First-principles data

[DFT (PBEsol)] A-Gd₂O₃, (10-10) in-plane biaxial strain of -3.6%, no out-of-plane cell relaxation: net spin moment = 2.8 μB/atom
[r²SCAN+rVV10] Ba₂CuNiO₄ (space group C2/m, no. 12), -3% (001) biaxial strain: net spin moment = 0.1 μB/atom
[DFT (PBEsol)] FePt (space group P4/nmm, no. 129): net spin moment = 1.5 μB/atom; vs lab value: FePt (L1_0, P4/mmm): saturation moment per atom = 1.7 μB (approximate value, magnetometry)
[r2SCAN meta-GGA] Ni₅Si (space group Cmmm, no. 65): net spin moment = 0.3 μB/atom
[DFT (PBEsol)] CrZrAs₂ (space group P-3m1, no. 164): net spin moment = 0.0 μB/atom
[DFT (PBEsol)] FeCo₂Al₄ (space group I4/mmm, no. 139): net spin moment = 0.0 μB/atom
[AM05] Co5Si (space group P2/m): net spin moment = 1.0 μB/atom
[DFT (PBEsol)] Ni3Cu (space group I4/mmm): net spin moment = 0.4 μB/atom
[WC] D019 Fe₃Sn, +1% uniaxial strain parallel to [1-100]: net spin moment = 1.7 μB/atom; vs lab value: Fe3Sn (P63/mmc): net moment = 1.7 μB/atom (at 2 K, by SQUID magnetometry, on a single crystal)
[DFT-LDA] HfVI6 (space group C2/m): net spin moment = 0.0 μB/atom
[r²SCAN+rVV10] VMo₃S₂Se₆ (space group P3m1, no. 156): net spin moment = 0.1 μB/atom
[MN12-SX] ZrIrCoAl (space group F-43m, no. 216): net spin moment = 0.2 μB/atom
[r²SCAN+rVV10] Fe2Ga (space group I4/mcm): net spin moment = 1.7 μB/atom
[HSE06 hybrid DFT] K2MnCl4Br2 (space group I4/mmm), -1.2% biaxial strain in the (001) plane: net spin moment = 0.3 μB/atom
[r²SCAN+SOC] Sc₃Mn₂Pd (space group P4/mmm, no. 123): net spin moment = 1.1 μB/atom
[r2SCAN meta-GGA] La₂CrMoO₈ (space group C2, no. 5), +2% uniaxial strain parallel to [001]: net spin moment = 0.2 μB/atom
[HSE06 hybrid DFT] NiIr₂ (space group P-3m1, no. 164), fixed RuIr₂ cell: net spin moment = 0.3 μB/atom
[N12-SX] MnFeSe2 (space group P-4m2): net spin moment = 1.1 μB/atom
[r2SCAN meta-GGA] CrAg8 (space group I4/mmm): net spin moment = 0.5 μB/atom
[LAK] MoMn₂Al (space group Fm-3m, no. 225), -1.5% (001) biaxial strain (remark: doubtful): net spin moment = 1.3 μB/atom
[DFT-LDA] Mn₂OSe (space group P3m1, no. 156), at p = 1 GPa: net spin moment = 0.7 μB/atom
[TPSS] IrPtRu2Ni4Si4 (space group I4mm): net spin moment = 0.1 μB/atom
[DFT (PBEsol)] LaYMn2Co2Sb4 (space group C222): net spin moment = 0.7 μB/atom
[DFT-LDA] Ba₂LaRuO₆ (space group R-3, no. 148), -1% uniaxial strain parallel to [0001] (remark: not the ground state): net spin moment = 0.3 μB/atom